| compound | space group | method | volume [Å³ per atom] | experiment |
|---|---|---|---|---|
| LiBO2 (lithium metaborate) | P2_1 | DFT-r2SCAN | 9 | LiBO2 (P21/c): volume 9.26 Å³/atom (diffraction) |